As measured, NSc (Fm-3m) has a bulk modulus of 221 GPa (powder, synchrotron XRD in a diamond anvil cell to 53.9 GPa). When rock salt NSc (space group Fm-3m, #225) is calculated with DFT (PBE), the bulk modulus is 200 GPa. In the lab, CSi (3C, F-43m) shows a bulk modulus of 227 GPa (Raman). When CSi (space group Imm2, #44) is calculated with DFT (PBEsol), the bulk modulus is 199 GPa. As measured, CdS (P63mc) has a bulk modulus of 59 GPa (hexagonal, polycrystal, 293 K). We ran DFT (PBEsol) on wurtzite CdS (space group P6_3mc, #186) and found that its bulk modulus is 61 GPa. When FeMnNi2 (space group Pmmm, #47) is calculated with MACE-MPA-0 (machine-learned potential), the bulk modulus is 153 GPa. When W3Mo3PtAg (space group Pmmm) is calculated with EAM (force field), the bulk modulus is 163 GPa. When Co3MoNb3Ru5 (space group Pmm2, #25) is calculated with MACE-MPA-0 (machine-learned potential), the bulk modulus is 226 GPa. We ran MACE-MPA-0 (machine-learned potential) on InNa3O2 (space group Pmmm, #47) and found that its bulk modulus is 35 GPa. We ran PET-OMat-S (machine-learned potential) on HgMg2S2Se (space group P3m1, #156) and found that its bulk modulus is 50 GPa. When Heusler AlFe2Mn is calculated with DFT (PBEsol) (remark: not the ground state), the bulk modulus is 223 GPa. When NbV2W (space group Fm-3m, #225) is calculated with DFT (PBEsol), the bulk modulus is 225 GPa. When ordered Sn0.5Si0.5O2 (space group Cmmm, #65) is calculated with SevenNet-l3i5 (machine-learned potential), the bulk modulus is 216 GPa. When cubic O3SrV (at 12 gigapascals) is calculated with DFT (r2SCAN) (remark: doubtful), the bulk modulus is 226 GPa.